In the lab, Cu3VS4 (P-43m) shows an optical gap of 1.3 eV (at an unstated temperature, by infrared absorption). We ran optB88-vdW on sulvanite Cu$_{3}$VS$_{4}$ (space group P$\bar{4}$3m) and found that its theoretical band gap is 1.05 eV.
We ran r2SCAN on monoclinic GeSi$_{13}$ (space group Cm) (at 0.5 GPa) and found that its lattice parameter a is 16.78 Å, its unit-cell parameter b is 3.852 Å, its lattice constant c is 9.428 Å, its theoretical density is 2.573 g/cm3, its average nearest-neighbour interatomic distance is 2.352 Å and its shortest Si nearest-neighbour distance is 2.346 Å.
When TaIrCo2 (space group Amm2) is calculated with vdW-DF-C09, the theoretical band gap is 0.00 eV.
We ran v2-sregTM on cubic Sc$_{2}$Pt$_{6}$B (space group Fm$\bar{3}$m) (remark: doubtful: the average over energy may be far from the value at the Fermi level itself, and can even change the other way) and found that its electronic density of states near the Fermi level (within about 0.2 eV) is 0.698 states/eV per atom.
In experiments on Bi2O2Se (I4/mmm), the formation enthalpy is -438 kJ/mol (give or take 0.035, at 298 K, from decomposition pressures). When Bi2O2Se (space group I4/mmm) is calculated with vdW-DF-cx, the E$_{f}$ is -1.08 eV per atom.
When orthorhombic Ca$_{5}$Ga$_{2}$As$_{4}$ (space group Cmce) is calculated with PBEsol, the E$_{f}$ is -0.81 eV per atom.
When trigonal BaMnOsO$_{6}$ (space group P312) (-4.5% biaxial strain in the (0001) plane, other dimensions held) is calculated with HSE06 (remark: doubtful), the largest on-site spin moment is 2.474 Bohr magnetons.
When InGaSSe (space group R3m) (+1.6% biaxial strain in the (0001) plane, other dimensions held) is calculated with rVV10, the ΔE vs. the undeformed cell is 3.969 meV atom⁻¹ and the average in-plane normal stress (+ tensile, − compressive) is 1.457 GPa.
We ran optPBE-vdW on Nb6Ga2C (space group I4/mmm) and found that its E$_{f}$ is -0.23 eV per atom.
We ran HSE06 on tetragonal InGa$_{2}$BSb$_{4}$ (space group P$\bar{4}$m2) and found that its theoretical lowest direct band-gap energy E$_{dir}$ is 0.293 eV.
We ran r2SCAN+SOC on C18H4Cl4N4S4 (space group P-1) (at 2 GPa) and found that its reciprocal of the direction-averaged inverse hole effective mass is 1.027 mₑ.
We ran PBEsol on tetragonal AgCo$_{3}$Al$_{4}$ (space group P4/mmm) and found that its cell volume per atom is 12.4 Å^3/atom.
We ran PET-OMat-S (machine-learned potential) on trigonal Ni$_{2}$AuIn$_{2}$ (space group P3m1) and found that its cell volume per atom is 17.4 Å^3/atom.
We ran ωB97X on monoclinic HSbS$_{2}$ (space group C2/m) and found that its energy at which optical absorption first reaches 10 per micrometre is 6.788 eV, its reflectivity at 589 nm is 14.44 %, its n at 589 nm is 2.225, its k at 589 nm is 0.000, its n at 193 nm is 2.899 and its k at 193 nm is 0.000.
We ran PET-OMat-S (machine-learned potential) on V4Mo3Ru (space group P4/mmm) and found that its E$_{f}$ is -0.18 eV per atom.
When trigonal TaWCo$_{4}$ (space group P$\bar{3}$m1) is calculated with PBEsol, the cell volume per atom is 11.9 Å^3/atom.
When cubic C$_{4}$H$_{12}$Br$_{4}$FeAs (space group F$\bar{4}$3m) is calculated with rVV10, the electron effective mass is 8.38 mₑ.
When cubic HfFe$_{5}$ (space group F$\bar{4}$3m) (+2% biaxial strain in the (001) plane) is calculated with HSE06, the magnetic moment is 2.04 μ_B/atom.
We ran PET-MAD-S 1.6 (machine-learned potential) on monoclinic Ba$_{2}$CaMgCd$_{2}$P$_{2}$As$_{2}$ (space group Cm) and found that its E$_{f}$ is -1.02 eV per atom.
When tetragonal Ca$_{3}$SiO$_{5}$ (space group I4/mcm) is calculated with rigid-ion Morse (force field) (remark: without LO-TO splitting), the maximum zone-center phonon frequency (no LO-TO splitting) is 949 cm^-1.
When rhombohedral Ti$_{4}$IrNi$_{3}$ (space group R$\bar{3}$m) is calculated with MACE-MPA-0 (machine-learned potential), the cell volume per atom is 14.1 Å^3/atom.
We ran HSE06 on trigonal LaLuCu$_{2}$O$_{4}$ (space group P$\bar{3}$m1) and found that its second-order elastic constant C$_{33}$ is 252.4 GPa, its second-order elastic constant C$_{44}$ is 13.62 GPa, its polycrystalline Poisson's ratio ν (Hill average) is 0.373, its polycrystalline longitudinal sound velocity is 4.999 km/s, its polycrystalline transverse sound velocity is 2.248 km/s and its Θ$_{D}$ (elastic) is 296.6 K.
We ran PBE on tetragonal Sc$_{3}$Rh$_{4}$CoC$_{2}$ (space group P4/mbm) and found that its largest on-site spin moment is 0.000 Bohr magnetons.
We ran HSEsol on tetragonal Hf$_{5}$Fe$_{4}$Cu (space group P4/mmm) and found that its theoretical band gap is 0.00 eV.